orthorhombic YP5O14: calculated and measured properties

Volume: calculated: r2SCAN meta-GGA 12.49 Å³/atom | lab: 12.38 Å³/atom (296 K, diffraction)